{"compound": "A15 V3Al", "method": "SevenNet-l3i5 (machine-learned potential)", "formation energy [eV/atom]": -0.14}
{"compound": "CuGaSe2", "space_group": "Pmn21", "method": "DFT (PBE)", "density of electronic states g(E) within roughly 0.4 eV on either side of the Fermi level [states/eV per atom]": 0.115, "configurational energy (I-42d ordering taken as zero) [meV/atom]": 57.44}
{"compound": "beta-Sn3N4", "space_group": "P63/m", "method": "DFT (PBE)", "remark": "doubtful: it includes the strain energy of another functional's geometry", "formation energy [eV/atom]": 0.44}
{"compound": "YIn3N4", "space_group": "R-3m", "system": "on the lattice of YSc3N4", "method": "DFT (PBEsol)", "remark": "without LO-TO splitting", "ω_max(Γ) [cm-1]": 634}
{"compound": "Cs3CoF6", "space_group": "Fm-3m", "method": "AM05", "remark": "not the ground state", "net spin moment [μB/atom]": 0.40}
{"compound": "ZnSiN2", "space_group": "P3m1", "method": "r2SCAN0", "calculated Eg [eV]": 2.83}
{"compound": "Au4Ag", "space_group": "C2/m", "method": "DFT (PBEsol)", "shortest Au–neighbor distance in the first coordination shell [angstrom]": 2.862, "longest Au–X distance (X = first-shell neighbor) [angstrom]": 2.891}
{"compound": "CuAu-type InGaAs2", "system": "(001)-plane biaxial strain: +0.8%", "method": "r2SCAN meta-GGA", "lattice constant a [angstrom]": 4.188, "cell length c [angstrom]": 5.872, "density [g cm⁻³]": 5.392, "mean NN distance [angstrom]": 2.526, "shortest In–neighbor distance in the first coordination shell [angstrom]": 2.626, "longest In–X distance (X = first-shell neighbor) [angstrom]": 2.626}
{"compound": "Cu2ZnHfO4", "space_group": "P-3m1", "method": "MACE-MPA-0 (machine-learned potential)", "volume per atom [Å^3/atom]": 13.1}
{"compound": "HfZrO4", "space_group": "R-3m", "method": "vdW-DF", "orientationally averaged effective hole mass (harmonic average) [m₀]": 0.731}
{"compound": "A-type Lu2O3", "space_group": "P-3m1", "method": "PET-OMat-S+D3(BJ) (machine-learned potential)", "incompressibility [GPa]": 164, "measured": "Lu2O3 (Ia-3): bulk modulus 144 GPa (powder, equation of state)"}
{"compound": "HfZrSn2O8", "space_group": "I-4", "method": "SevenNet-0 (machine-learned potential)", "formation energy [eV/atom]": -2.51}